Calculated properties

K₂TiCl₆ (No. 14) was studied in PBEsol, where its volume equals 25.9 Å³ per atom. Measurements on K2TiCl6 (Fm-3m) find a volume of 26.08 Å³/atom (diffraction).

cubic TiSrO$_{3}$ (-1.2% [110] uniaxial strain) was studied in MACE-MPA-0 (machine-learned potential), where its volume equals 12.2 Å³ per atom. As measured, unstrained TiSrO3 (Pm-3m) has a volume of 11.91 Å³/atom (diffraction).

Within r2SCAN, Al$_{2}$NP (P3m1) is found to have a volume of 14.9 Å³ per atom.

NbYSe$_{4}$ (P$\bar{4}$m2) was studied in MACE-MPA-0 (machine-learned potential) (remark: doubtful), where its volume equals 24.1 Å³ per atom.

Within PBE, MgZn3O4 (Cm) (-4.5% biaxial strain in the (100) plane) is found to have a volume of 11.7 Å³ per atom.

LiTl2Bi3Se6 (C2/m) (-1.5% biaxial strain in the (010) plane) was studied in PET-OMat-S (machine-learned potential), where its volume equals 28.3 Å³ per atom.

ordered Ge$_{0.25}$Si$_{0.75}$O$_{2}$ (C2/m) was studied in PET-OMat-S (machine-learned potential), where its volume equals 8.4 Å³ per atom.

Within r2SCAN, Li2ThN2 (P-3) (at 3 GPa) is found to have a volume of 12.7 Å³ per atom. As measured, Li2ThN2 (P-3) at ambient pressure has a volume of 13.11 Å³/atom (diffraction).